DFT results

## Ag2Cl6I (space group C2/c)
r2SCAN+rVV10 results
V/N: 27.8 Å3/atom

## PaIrSn (space group F-43m)
DFT-r2SCAN results
V/N: 23.9 Å3/atom

## tricalcium diantimonide (Ca3Sb2) (space group Pnma)
r2SCAN+rVV10 results
V/N: 31.8 Å3/atom

## Ca2Ga4IrNi3 (space group P-4m2)
DFT-r2SCAN results
V/N: 16.8 Å3/atom

## Ca6LaZn2 (space group C2/m)
DFT-r2SCAN results
V/N: 34.5 Å3/atom

## Li6Nb2O11Sr3 (space group Pmma)
DFT-r2SCAN results
V/N: 11.6 Å3/atom
experiment: volume 11.65 Å³/atom (298 K, diffraction)

## La3Zn4Ge4 (space group C2/m)
DFT-r2SCAN results
V/N: 21.5 Å3/atom

## Co4Hf5 (space group C2/m)
DFT-r2SCAN results
V/N: 16.5 Å3/atom